First-principles data

PtPd₂Ni₃Si₃(010) in Amm2 (21.0 Å film) was studied in GGA-PBEsol, where its electronic DOS in a window of about ±0.2 eV centered on the Fermi energy equals 0.273 states/eV per atom.
A (112̄0)-oriented film of ZnSiPAs (about 8 Å thick (on the ordered crystal's own axes), with Bi for the outermost As) was studied in HSE06, where its EA equals 4.02 eV.
Within PET-OMAD-S (machine-learned potential), TiNbGe₂Si₂ in C2 is found to have a bulk modulus K of 141 GPa.
Within PBE+D3, AlSb in F-43m is found to have a maximum phonon frequency at Γ (simulation cell) of 335.8 cm^-1.
Within GGA-PBEsol, elemental potassium in Im3̄m is found to have an electronic DOS in a window of about ±0.4 eV centered on the Fermi energy of 0.752 states/eV per atom, an unscreened plasma energy averaged over polarisation directions of 4.248 eV and a ⟨ρλ⟩ (orientational average) of 21.62 10⁻¹⁶ Ω m². Measurements on K (Im-3m) find a plasma energy of 3.9 eV.
Within GGA-PBE, MgHg₂ in I4/mmm is found to have an electronic DOS in a window of about ±0.2 eV centered on the Fermi energy of 0.285 states/eV per atom and an average Fermi velocity of 10.27 10⁵ m/s.
FeSbAs(100) in Pmn2₁ (7.5 Å film) was studied in GGA-PBE (remark: doubtful), where its E_vac − E_F equals 4.40 eV.
CoFe(001) in Cmme (7.9 Å film) was studied in MEAM (force field), where its specific surface energy equals 2.41 J/m².
A two-dimensional structure of SnSTe in P3m1 (3 layers) was studied in LDA (remark: doubtful), where its E_vac − E_F equals 5.07 eV.
Within r²SCAN, neutral Vac_Ca in CaHfNi₂C₂ in P4̄m2 (24-atom cell, from the pure elements) is found to have a defect formation energy of 4.06 eV.
Within GGA-PBEsol, Ga₃As₂N in I4̄m2 is found to have a volume of 18.3 Å³ per atom.
Within LDA, a (010)-oriented film of Ti₂GaSi (about 10 Å thick (on the ordered crystal's own axes), with Cd for the outermost Ga) is found to have a computed electronic band gap of 0.00 eV.
Within LDA, the (110) surface of L10 NiFe in P4/mmm (8.7 Å film) is found to have an electronic DOS in a window of about ±0.2 eV centered on the Fermi energy of 0.939 states/eV per atom, a near-E_F spin polarization of -39.10 % and a largest on-site spin moment of 2.849 Bohr magnetons.
Within PET-OMat-S (machine-learned potential), CaBe₂AsP in C2/m is found to have an E_f of -0.68 eV/atom.
half-Heusler GdPtBi was studied in GGA-PBE, where its unit cell dimension a equals 6.792 angstrom. As measured, GdPtBi (F-43m) has a = 6.684 Å (single crystal, powder X-ray diffraction).
Within GGA-PBEsol, LaBiOSe₂(100) in P4/nmm (6.2 Å film) is found to have a specific surface energy of 0.69 J/m².